Calculations on MgZnBr4 (P21/c) with DFT (r2SCAN) yield a volume per atom of 28.6 A^3/atom. Calculations on Li2CuVSe2S2 (Cmm2) with DFT (r2SCAN) yield a volume per atom of 24.8 A^3/atom. Calculations on Zr2S (P63/mmc) with DFT (r2SCAN) yield a volume per atom of 20.4 A^3/atom. With hybrid DFT (HSE06), we obtain for TiW2Be2C4 (R-3m) (spin polarization neglected) a volume per atom of 8.9 A^3/atom. With r²SCAN+rVV10, we obtain for TlYTe4 (P4/mcc) a volume per atom of 32.3 A^3/atom. With r²SCAN+rVV10, we obtain for NaW2SbO8 (P-1) a volume per atom of 13.4 A^3/atom. Calculations on ThMo6Te6Se2 (R-3) with r²SCAN+rVV10 yield a volume per atom of 23.8 A^3/atom. With DFT (r2SCAN), we obtain for cubic perovskite KFeF3 a volume per atom of 13.8 A^3/atom. Measurements on it find a volume of 13.98 Å³/atom (diffraction). With HSE06+D3, we obtain for CaSi2 (P63/mmc) a volume per atom of 21.4 A^3/atom. In experiments on CaSi2 (P-3m1), the volume is 22.25 Å³/atom (diffraction). With r²SCAN+rVV10, we obtain for BaPt (P63/mmc) a volume per atom of 29.9 A^3/atom. As measured, it has a volume of 30.01 Å³/atom (293 K, diffraction). With DFT (r2SCAN), we obtain for AgCdInSiP2S2 (P-421m) a volume per atom of 22.9 A^3/atom. With DFT (r2SCAN), we obtain for K2GaAlSn4 (Cc) a volume per atom of 29.4 A^3/atom. With DFT (r2SCAN), we obtain for BaSrScGaO5 (Cc) a volume per atom of 14.8 A^3/atom. Calculations on Zn5As2S10 (C2) with DFT (r2SCAN) yield a volume per atom of 21.6 A^3/atom. With DFT (PBEsol), we obtain for Tb2MgGe2H (P4/mbm) a volume per atom of 17.9 A^3/atom. With DFT (r2SCAN), we obtain for MnP-type PdSi (Pnma) a volume per atom of 14.8 A^3/atom. Experimentally, it has a volume of 14.65 Å³/atom (diffraction). Calculations on RbAuZn (P-3m1) with DFT (r2SCAN) yield a volume per atom of 31.3 A^3/atom. Calculations on BaWO3F2 (Ama2) with hybrid DFT (HSE06) yield a volume per atom of 16.8 A^3/atom. Calculations on FeCo3 (P4/mmm) with DFT (r2SCAN) yield a volume per atom of 11.2 A^3/atom. Calculations on Cs2TeSeS (Cc) with r²SCAN+rVV10 yield a volume per atom of 37.0 A^3/atom. With DFT (r2SCAN), we obtain for Pd5Au7 (Immm) a volume per atom of 16.4 A^3/atom. With DFT (r2SCAN), we obtain for Ti9O2N4 (P-3c1) a volume per atom of 11.1 A^3/atom. With DFT (r2SCAN), we obtain for RaRuO4 (Pnma) a volume per atom of 17.4 A^3/atom. Calculations on AcBi2 (P-1) with r²SCAN+rVV10 yield a volume per atom of 35.6 A^3/atom. Calculations on FeVO3 (R-3) with r²SCAN+U yield a volume per atom of 10.1 A^3/atom. With DFT (r2SCAN), we obtain for GaAlSe2Br2 (Pm) a volume per atom of 29.0 A^3/atom. With DFT (r2SCAN), we obtain for Na2Mo2O7 (Cmce) a volume per atom of 14.2 A^3/atom. With DFT (r2SCAN), we obtain for Mg2Ni20GeB6 (Fm-3m) a volume per atom of 9.8 A^3/atom. Calculations on Ba7HfZr6O21 (R-3) with DFT (r2SCAN) yield a volume per atom of 14.8 A^3/atom. With DFT (r2SCAN), we obtain for LaGaGeO5 (P-1) a volume per atom of 12.5 A^3/atom. Calculations on Mg2BeTeSe2 (P3m1) with r²SCAN+rVV10 yield a volume per atom of 24.9 A^3/atom. Calculations on Bi9Te (R3m) with r²SCAN+rVV10 yield a volume per atom of 34.8 A^3/atom.